Q: What does AK13 give for K2SrCdCl6 in Fm-3m?
A: The mean electronic relative permittivity is 2.245, the long-wavelength refractive index (mean over directions) is 1.498 and the birefringence (extraordinary less ordinary index) is 0.000.

Task: estimate the MACE-MPA-0 (machine-learned potential) result for HgZn4SSe4 in R3m, No. 160 (+1% (10-10) biaxial strain, out-of-plane dimension fixed).
Answer: energy relative to the unstrained cell 1.926 meV/atom and mean in-plane stress, positive in tension 1.240 GPa

Experiment gives unstrained Sb2Te3 (R-3m) a band gap of 0.28 eV.
Q: What does rVV10 give for rhombohedral Sb2Te3 (+1.6% strain along [1-100], no Poisson relaxation)?
A: The theoretical band gap is 0.00 eV.

Task: estimate the PET-MAD-S 1.6 (machine-learned potential) result for SnGe2Si2 in Imm2.
Answer: bulk modulus 66 GPa

Q: What does DFT (r2SCAN) give for Sc6Co3NiZn2 intermetallic in I4mm, No. 107 (remark: doubtful)?
A: The shear modulus (Hill average) is 54.29 GPa, the Young's modulus (Hill average) is 136.2 GPa, the highest zone-centre vibration of the computed cell is 276.4 cm⁻¹, the energy of mixing from Sc3Co2Zn and Sc3Ni2Zn in the P4/mmm structure is 0.668 meV/atom, the Poisson's ratio (Hill average) is 0.254 and the longitudinal speed of sound in a polycrystal is 5.576 km/s.

Q: What does PET-OMAD-S (machine-learned potential) give for the cesium potassium chloride CsK3Cl4 in Cmmm, No. 65?
A: The formation energy is -1.98 eV/atom.

Q: What does DFT (r2SCAN) give for K4Be4AsP3 in Imm2, No. 44 (remark: doubtful)?
A: The mean electron effective mass is 0.45 m_e.

Task: estimate the HSE12s result for the scandium zirconium nitride ScZrN in P-6m2, No. 187.
Answer: density of states within about 0.2 eV of the Fermi level 0.248 states/eV per atom

Task: estimate the DFT (LDA) result for TiW intermetallic in P2_1/m, No. 11.
Answer: theoretical band gap 0.00 eV

Task: estimate the DFT (r2SCAN) result for Nb5Ni intermetallic in Cmmm, No. 65 (5 GPa).
Answer: density of states within about 0.2 eV of the Fermi level 0.914 states/eV per atom

Q: What does PBEsol+DMFT give for B2 CoAl (+1% isotropic strain within the (111) plane)?
A: The largest lasting moment of a d shell in the paramagnet is 0.150 μB, the largest instantaneous moment of a d shell is 1.322 μB and the mass enhancement of the quasiparticles is 1.398.

Q: What does DFT (LDA) give for LuTiSi in P4/nmm?
A: The volume is 18.3 Å³/atom.